| compound | space group | case | observed | theory | remark | result |
|---|---|---|---|---|---|---|
| hexagonal AlLaSi | P$\bar{6}$m2 | - | AlLaSi (I41md): plasma energy 1.49 eV (single crystal, 295 K, infrared reflectivity) | r²SCAN | doubtful | average DOS within approximately ±0.2 eV of the Fermi level 0.228 states/eV per atom; Drude plasma frequency for light polarized along c 2.258 eV |
| rhombohedral SrK$_2$C$_2$O$_6$ | R$\bar{3}$m | on the lattice of K2CaC2O6 | - | HSE06@PBE | - | calculated band gap E$_g$ 6.12 eV |
| tetragonal ordered Ta$_{0.5}$Nb$_{0.5}$W | P4/mmm | - | - | GGA-PBEsol | - | cell parameter a 4.537 Å; lattice parameter c 3.203 Å; mass density 16.15 g/cc; average nearest-neighbor distance 2.777 Å |
| B2 AlCo | - | - | - | r²SCAN | - | electron-phonon coupling parameter 0.056; electron mean free path λ (300 K) 86.01 nm |
| hexagonal Ru$_3$Cu | P$\bar{6}$m2 | on the lattice of MoRu3 | - | GGA-PBEsol | - | average nearest-neighbor distance 2.641 Å; average of the 12 shortest interatomic distances from the Cu site 2.723 Å |
| half-Heusler PtHfGe | F$\bar{4}$3m | - | - | GGA-PBE | - | harmonic mean of the directional hole effective masses 0.324 m₀ |
| rutile IrO$_2$ | - | - | volume 10.68 Å³/atom (diffraction) | BLYP | - | cell volume per atom 11.4 Å³/atom |
| B3 BeTe | - | +0.75% biaxial strain in the (001) plane | unstrained BeTe (F-43m): electronic permittivity 6.9, refractive index 2.65 (at 589 nm) | GGA-PBEsol | - | average ε$_∞$ 7.525; mean κ$_{lat}$ (T = 300 K) 82.03 W/mK; basal-plane (⊥ c) lattice thermal conductivity at T = 300 K 82.34 W/mK; c-axis κ$_{lat}$ at 300 K 81.43 W/mK; direction-averaged lattice contribution to the thermal conductivity at 300 K with every element isotopically pure 168.8 W/mK; static refractive index n(0) averaged over directions 2.743 |
| rhombohedral WTiHfC$_2$ | R3m | - | - | r²SCAN | - | E$_f$ -0.73 eV atom⁻¹ |
| 2H-SiC | P63mc | at 5 GPa | - | GGA-PBEsol | - | relative volume variation -2.129 % |
| trigonal ordered In$_{0.5}$Al$_{0.5}$P | P3m1 | +0.8% biaxial strain in the (0001) plane | In0.5Al0.5P (alloy, F-43m): smallest direct gap 2.69 eV (film, 5 K) | GLLB-SC | - | calculated band gap E$_g$ 2.61 eV |
| trigonal Mg$_2$SrN$_2$ | P$\bar{3}$m1 | -0.8% biaxial strain in the (0001) plane | - | DFT-LDA | - | cell volume per atom 13.7 Å³/atom |